Computed values

Fe2CoMn (Imm2) was studied in PET-OMat-S (machine-learned potential), where its lowest Γ-point phonon frequency excluding acoustic modes (imaginary reported as negative) equals 185.0 cm-1.

SrSnZr₂O₆ (P4/mmm) was studied in PBE, where its atomic volume equals 14.5 Å^3/atom.

Experimentally, CuGaO2 (R-3m) has a volume of 11.32 Å³/atom (diffraction). Within PBEsol, CuGaO₂ (P3m1) is found to have an atomic volume of 11.9 Å^3/atom.

Within vdW-DF-cx, BaSrZr₂O₆ (I4̄2m) is found to have a conduction-band effective mass of 0.69 m_e.

K2ZnSiSe4 (I-4) was studied in PET-MAD-S 1.6 (machine-learned potential), where its atomic volume equals 27.9 Å^3/atom.

Within PBE+D3(BJ), CuSnO₂ (P4mm) is found to have a ρ_calc of 5.895 g cm⁻³, an average nearest-neighbour interatomic distance of 2.034 Å, a lattice parameter a of 3.858 Å, a lattice constant c of 4.055 Å and an average Cu-site bond length (4 nearest neighbors) of 1.959 Å.

In the lab, MoSi2 (I4/mmm) shows a volume of 13.42 Å³/atom (diffraction). Within PBEsol, β-MoSi2 (P6222) is found to have an atomic volume of 13.2 Å^3/atom.

ordered Hf₀.₅Zr₀.₅O₂ (I4₁/a) ((001) in-plane biaxial strain of +1%) was studied in r2SCAN, where its conduction-band effective mass equals 0.88 m_e.

Within PET-OMAD-S (machine-learned potential), YInAl₂N₄ (P2/m) is found to have a bulk modulus K of 194 GPa.

Within TPSS, NiCuAl₂ (P4/mmm) ((001) in-plane biaxial strain of +2%) is found to have a D(E) averaged from about 0.2 eV below to about 0.2 eV above EF of 0.259 states/eV per atom.

Within LDA, AlB₅N₆ (Amm2) (at 1.5 gigapascals) is found to have a conduction-band effective mass of 0.54 m_e.

Within r2SCAN, Y₂OTe₂ (P6̄m2) (-1% [0001] uniaxial strain) is found to have a lattice parameter a of 4.008 Å, a lattice constant c of 9.913 Å, a ρ_calc of 5.405 g cm⁻³, an average nearest-neighbour interatomic distance of 2.728 Å, a min. Te–1NN distance of 3.003 Å and a longest Te–neighbour distance in the first coordination sphere of 3.042 Å.